1. Ruddlesden-Popper Ba2SnO4 [#139]: DFT (PBEsol) cell volume per atom 16 Å3/atom [measured: volume 16.17 Å³/atom (diffraction)]
2. tetragonal Mg2Ta2Ti [#139]: r2SCAN meta-GGA calculated band gap 0.0 eV
3. tetragonal SrCuGa [#129], same cell size and shape as SrRhGa: DFT (PBEsol) average distance from each atom to its closest neighbor 2.726 angstrom, mean Cu-site bond distance (CN = 4) 2.495 angstrom
4. alpha′-Ga2S3 [#9], uniaxial strain ∥ [010]: -1%: r2SCAN meta-GGA cell volume per atom 22 Å3/atom [measured: unstrained Ga2S3 (Cc): volume 21.34 Å³/atom (294 K, diffraction)]
5. In5GaAs2Sb4 [C2], +4.5% biaxial strain in the (001) plane: PET-OMAD-S (machine-learned potential) (remark: without LO-TO splitting) top zone-centre optical mode 201 cm⁻¹
6. hexagonal AgF [#194]: HSE06 hybrid DFT (remark: doubtful: it relaxed to a cell whose proportions differ from the given one's by over 8%) cell volume per atom 15 Å3/atom [measured: AgF (Fm-3m): volume 14.89 Å³/atom (diffraction)]
7. trigonal CdZn5S4Se2 [#156]: HSE06 hybrid DFT K0 67 GPa
8. monoclinic Mg3HfZr2N6 [#12]: r2SCAN meta-GGA (remark: doubtful) CBM effective mass 0.37 m_e
9. trigonal AlB2As3 [#156]: r2SCAN meta-GGA lowest optical phonon frequency at Γ (imaginary shown as negative) 83.31 cm⁻¹
10. Ti3RuRh2 [P4/mmm]: SevenNet-l3i5 (machine-learned potential) cell volume per atom 15 Å3/atom
11. Pb4CdTeSe4 [I4/m]: r2SCAN meta-GGA cell volume per atom 29 Å3/atom
12. AlYPd2 [P4/mmm]: r2SCAN+rVV10 (remark: doubtful) average DOS within approximately ±0.2 eV of the Fermi level 0.450 states/eV per atom, ⟨vF⟩ 5.809 10⁵ m/s
13. tetragonal HfRuCuSi2 [#119]: r2SCAN meta-GGA average DOS within approximately ±0.2 eV of the Fermi level 0.627 states/eV per atom
14. tetragonal CdSc2InN [#123]: DFT (PBEsol) intrinsic resistivity at 300 K 26 μΩ·cm
15. orthorhombic GaAl2N3 [#71], uniaxial strain ∥ [010]: -2.4%: DFT (PBEsol) (remark: without LO-TO splitting) top zone-centre optical mode 684 cm⁻¹
16. orthorhombic CsAuCdTe2 [#67]: SevenNet-0 (machine-learned potential) (remark: without LO-TO splitting) top zone-centre optical mode 163 cm⁻¹